r²SCAN run on CaZn(AsO4)(OH) in P212121 finished: position of the strongest Raman peak = 816 cm^-1, area % of the strongest Raman peak = 32, Raman efficiency of the strongest peak = 170 ×10⁻⁹ per cm per sr, total Raman efficiency S_tot = 540 ×10⁻⁹ per cm per sr, Tr(ε_∞)/3 = 3.25
r²SCAN run on SiO2 in C222 finished: position of the strongest Raman peak = 275 cm^-1, area % of the strongest Raman peak = 13, Raman efficiency of the strongest peak = 5.7 ×10⁻⁹ per cm per sr, total Raman efficiency S_tot = 44 ×10⁻⁹ per cm per sr, Tr(ε_∞)/3 = 1.95; vs experimental value: SiO2 (amorphous): electronic permittivity 2.25
r²SCAN run on gamma-TeO2 in P212121 finished: position of the strongest Raman peak = 672 cm^-1, area % of the strongest Raman peak = 28, Raman efficiency of the strongest peak = 770 ×10⁻⁹ per cm per sr, total Raman efficiency S_tot = 2700 ×10⁻⁹ per cm per sr, Tr(ε_∞)/3 = 4.56; vs experimental value: TeO2 (alpha, tetragonal paratellurite, P41212): electronic permittivity 5.38 (single crystal, along c, 300 K, FT-IR reflectance)
r²SCAN run on BiAg2LaO2S2 in P4mm finished: position of the strongest Raman peak = 110 cm^-1, area % of the strongest Raman peak = 27, Raman efficiency of the strongest peak = 1800 ×10⁻⁹ per cm per sr, total Raman efficiency S_tot = 6600 ×10⁻⁹ per cm per sr, Tr(ε_∞)/3 = 7.83
r²SCAN run on C15 Cr2Nb finished: position of the strongest Raman peak = 198 cm^-1
r²SCAN run on CsIO3 in R3m finished: position of the strongest Raman peak = 767 cm^-1, area % of the strongest Raman peak = 48, Raman efficiency of the strongest peak = 680 ×10⁻⁹ per cm per sr, total Raman efficiency S_tot = 1400 ×10⁻⁹ per cm per sr, Tr(ε_∞)/3 = 3.19
r²SCAN run on NbZnLaBaO6 in P1 finished: position of the strongest Raman peak = 752 cm^-1, area % of the strongest Raman peak = 20, Raman efficiency of the strongest peak = 210 ×10⁻⁹ per cm per sr, total Raman efficiency S_tot = 1100 ×10⁻⁹ per cm per sr, Tr(ε_∞)/3 = 4.82
r²SCAN run on MoLa6O12 in R-3 finished: position of the strongest Raman peak = 722 cm^-1, area % of the strongest Raman peak = 28, Raman efficiency of the strongest peak = 410 ×10⁻⁹ per cm per sr, total Raman efficiency S_tot = 1500 ×10⁻⁹ per cm per sr, Tr(ε_∞)/3 = 4.58